FeMn2CSn in P4/mmm, at 4 GPa by GGA-PBE -> magnetization M 0.5 μ_B/atom
Co2PtNi in C2/m by GGA-PBE -> magnetization M 1.1 μ_B/atom
Ni3Fe in R-3m, -1.5% biaxial strain in the (0001) plane by PW91 -> magnetization M 1.1 μ_B/atom [observed: unstrained Ni3Fe (Cu3Au type, Pm-3m): saturation moment per atom 1.2 μB (ordered, approximate)]
RhCo in R-3m, +3% biaxial strain in the (0001) plane, other dimensions held by GGA-PBE -> magnetization M 1.3 μ_B/atom
CoAl2 in P-3m1, at 2 GPa by GGA-PBEsol -> magnetization M 0.1 μ_B/atom
ScFePd in Imma, on the lattice of ScRuPd by GGA-PBE -> magnetization M 0.7 μ_B/atom
TiV3O8 in Cm by GGA-PBEsol -> magnetization M 0.2 μ_B/atom
VSnSe4 in P-3m1, +1.5% biaxial strain in the (0001) plane by LDA -> magnetization M 0.2 μ_B/atom
ScCoNi2 in R-3m by GGA-PBE -> magnetization M 0.4 μ_B/atom
Cu2CoSnS4 in Fmm2, +3% uniaxial strain along [001] by GGA-PBE -> magnetization M 0.0 μ_B/atom
ScNi6O8 in P-1 by PBE+U -> magnetization M 0.5 μ_B/atom
FeNi2ReO6 in R3 by r²SCAN -> magnetization M 0.3 μ_B/atom
Cr2OSI2 in Pmm2, at 1 GPa by LDA -> magnetization M 1.0 μ_B/atom
Fe3CoPdNi7 in Pmm2, +1.5% biaxial strain in the (001) plane by GGA-PBEsol -> magnetization M 1.3 μ_B/atom
NiIBr, ultrathin sheet by HSEsol -> magnetization M 0.7 μ_B/atom
CdMnSe2 in R3m by GGA-PBEsol (remark: not the ground state) -> magnetization M 1.2 μ_B/atom
ordered Ba0.5Sr0.5MnO3 in P-6m2, -1.2% uniaxial strain along [1-100] by rSCAN (remark: not the ground state) -> magnetization M 0.6 μ_B/atom
BaFeO3 in Pm-3m by GGA-PBE -> magnetization M 0.7 μ_B/atom [observed: saturation moment per atom 0.7 μB (cubic perovskite, powder, in a saturating field, magnetisation)]
PrAlO2S in P4/mmm by GGA-PBE -> magnetization M 0.4 μ_B/atom
NbTi3O8 in C2/m, +1.2% biaxial strain in the (001) plane by GGA-PBE -> magnetization M 0.1 μ_B/atom
FeLa2BiO6 in R-3, +1.6% uniaxial strain along [1-100], other dimensions held by r²SCAN -> magnetization M 0.5 μ_B/atom
FeCoNi2B4 in Pmm2, Pmm2 order with 60% unlike pairs by LDA -> magnetization M 0.2 μ_B/atom
cobalt blue (CoAl2O4), +3.6% biaxial strain in the (001) plane, other dimensions held by PBE+U -> magnetization M 0.0 μ_B/atom
CaZrV2O8 in I-4m2 by r²SCAN -> magnetization M 0.0 μ_B/atom